Simulation summary

CdK2SiTe4 (Fmm2), +0.75% isotropic strain within the (010) plane | DD-PBE0+SOC | calculated lowest direct bandgap: 1.470 eV
8H-CSi, applied [11-20]–[1-100] shear of +1.8% | hybrid DFT (HSE06) | calculated lowest direct bandgap: 3.832 eV | median of the energy distribution of optical transitions: 8.888 eV | strain energy per atom: 2.130 meV atom⁻¹ | stress in shear: 3.693 GPa; vs measured: unstrained CSi (3C, F-43m): smallest direct gap = 5.8 eV (X5v-X1c critical point transition, assigned with band calculation, reflectivity)
CdGaPSe (R3m) | GW (G0W0 from r²SCAN) | calculated lowest direct bandgap: 1.635 eV
C5H10N2O6 (P21), at 4 GPa | r²SCAN+D3(BJ) | calculated lowest direct bandgap: 5.302 eV
Br2PdS6 (P-1) | hybrid DFT (HSE06) | calculated lowest direct bandgap: 2.041 eV
Ge2SeSn2Te3 (Cm), applied [010]–[001] shear of +4.5% | HSE06@PBE | calculated lowest direct bandgap: 0.743 eV
orthorhombic O3SrZr (Pnma) | hybrid DFT (HSE06) | calculated lowest direct bandgap: 5.367 eV
C24H22N2O4 (P-1), at 1.5 GPa | PBEsol+D3 | calculated lowest direct bandgap: 1.338 eV
Al4C2SSe (I-4) | DFT (PBEsol) | calculated lowest direct bandgap: 1.357 eV
Cl3PbRb (R-3), +1.6% (11-20) biaxial strain, out-of-plane dimension fixed | hybrid DFT (HSE06) | calculated lowest direct bandgap: 4.786 eV | strain energy per atom: 1.230 meV atom⁻¹ | mean biaxial stress (tension positive): 0.415 GPa
As5Ga6P (Cm), -1% isotropic strain within the (010) plane | HSE06@PBE | calculated lowest direct bandgap: 1.524 eV
As2Mg2O8Sr (R-3) | B1WC | calculated lowest direct bandgap: 5.306 eV
Al2As4Ca2Sr (C2/m) | hybrid DFT (HSE06) (remark: doubtful) | calculated lowest direct bandgap: 0.683 eV
LaNa2ScTe4 (P2/m) | hybrid DFT (HSE06) | calculated lowest direct bandgap: 1.722 eV
Cl4Li2Mg (Cmmm) | AM05 | calculated lowest direct bandgap: 5.916 eV
Hg3PbSeTe3 (Pmm2), keeping the PbCd3SeTe3 lattice | DFT (PBEsol) | calculated lowest direct bandgap: 0.814 eV
Bi4STe5 (Cm), applied [010]–[001] shear of +1.5% | rev-vdW-DF2 | calculated lowest direct bandgap: 0.304 eV
Cl6OSTi (P-1), -2% isotropic strain within the (001) plane | HSE06+D3(BJ) | calculated lowest direct bandgap: 3.697 eV
S6Se4Sn3Zr2 (P3m1) | HSE06+D3(BJ) | calculated lowest direct bandgap: 1.899 eV
AgLuS2 (I41md), at 1.5 GPa | DFT (r2SCAN) | calculated lowest direct bandgap: 2.698 eV
alpha-N (Pa-3) | DFT (LDA) | calculated lowest direct bandgap: 6.455 eV; vs measured: N2 (Pa-3): optical gap = 8.5 eV (film, 6 K, VUV absorption)
InGaS3 (P61), at 3 GPa | hybrid DFT (HSE06) | calculated lowest direct bandgap: 3.383 eV; vs measured: InGaS3 (P61) at ambient pressure: band gap = 2.73 eV (imaging spectroscopic ellipsometry)
PbTe2Zn (R3m) | optB88-vdW | calculated lowest direct bandgap: 0.923 eV
As2F12Zn (P-1), at 6 GPa | HSE06+D3(BJ) | calculated lowest direct bandgap: 7.190 eV
Hf3TiSe8 (R-3m) | r²SCAN+rVV10 | calculated lowest direct bandgap: 0.300 eV
Cd3Hg2S5 (Imm2), +1.5% biaxial strain in the (001) plane | GLLB-SC | calculated lowest direct bandgap: 1.141 eV
C10H18 (P21/c), at 2 GPa | DD-r²SCANH | calculated lowest direct bandgap: 9.700 eV
SnGeSTe (Pm), +3% uniaxial strain along [010], other dimensions held | r²SCAN+rVV10 | calculated lowest direct bandgap: 0.833 eV
C3H9ClGe (P21/m), at 4 GPa | HISS+SOC | calculated lowest direct bandgap: 7.694 eV | hole conductivity effective mass (directional harmonic mean): 1.379 mₑ
Na2O4SbY (P2/m) | DD-PBE0 | calculated lowest direct bandgap: 3.101 eV
AlCsTe2 (Immm), at 6 GPa | MS1 | calculated lowest direct bandgap: 1.986 eV
BiLi3O4 (I-43m), keeping the Li3NbO4 lattice | DFT (r2SCAN) | calculated lowest direct bandgap: 2.106 eV